DFT results

Compound  Space group  Theory  Result  experimental value
cubic NaSbTe2  Fd-3m  r2SCAN+rVV10  calculated direct band gap 1.32 eV  NaSbTe2 (alloy, Fm-3m): band gap = 0.47 eV
CdI2-type titanium ditelluride  -  Eliashberg theory (on r2SCAN's linear response, with PBEsol's spin-orbit correction)  Sommerfeld constant from r2SCAN with any spin-orbit coupling correction included 3.68 mJ/(mol K²); T_c (anisotropic Eliashberg, r2SCAN, any SOC correction included) 0.0 K; electron-phonon coupling strength 0.30; superconducting transition temperature from isotropic Eliashberg theory 0.0 K; product λ⟨ω²⟩ of EPC constant and mean square phonon frequency in r2SCAN, with any SOC correction 77 meV²; ω_log (r2SCAN, with any SOC correction) 13.6 meV  -